First-principles data

Calculations on MoNb₇W₄ (I4/mmm, No. 139) with DFT (PBEsol) yield a bulk modulus of 235 GPa.
With SevenNet-l3i5 (machine-learned potential), we obtain for Sr3CaAg8 (Cm) a bulk modulus of 44 GPa.
Calculations on Al₂FeRh₃ (P4/mmm, No. 123) with optPBE-vdW yield a bulk modulus of 191 GPa.
With PET-OMAD-S (machine-learned potential), we obtain for AlGe₃Pt₄ (Pm, No. 6) a bulk modulus of 158 GPa.
Calculations on LiPSr (P4/nmm, No. 129) with PET-MAD-S 1.6 (machine-learned potential) yield a bulk modulus of 46 GPa.
Calculations on In₅P₂Sb₃ (I-4m2, No. 119) with PET-OMat-S+D3(BJ) (machine-learned potential) yield a bulk modulus of 49 GPa.
With DFT (PBEsol), we obtain for Ba₃S₂Se (P-3m1, No. 164) a bulk modulus of 44 GPa.
With PET-MAD-S 1.6 (machine-learned potential), we obtain for Al₂C₄Ta₃Ti₃ (P3m1, No. 156) a bulk modulus of 149 GPa.
With DFT (PBEsol), we obtain for Al₂AsO₈Ta (Cmmm, No. 65) a bulk modulus of 224 GPa.
Calculations on In₂Ni (Fm-3m, No. 225) with DFT (PBEsol) yield a bulk modulus of 94 GPa.
With DFT (PBEsol), we obtain for Cu₂LaNi (R3m, No. 160) a bulk modulus of 91 GPa.
Calculations on ClI₄Rb₅ (Immm, No. 71) with PET-MAD-S 1.6 (machine-learned potential) yield a bulk modulus of 11 GPa.
Calculations on alpha-AlF₃ with r2SCAN meta-GGA yield a bulk modulus of 48 GPa. When it is measured, the bulk modulus is 53.06 GPa (powder, 295 K, diamond-anvil X-ray diffraction).
With DFT (PBEsol), we obtain for Ti4WNi3 (P4/mmm) a bulk modulus of 178 GPa.
With PET-OMAD-S (machine-learned potential), we obtain for Ba2HfTaO6 (Fm-3m) a bulk modulus of 180 GPa.
Calculations on SrAg2Se2 (P-3m1) with DFT (PBEsol) yield a bulk modulus of 57 GPa.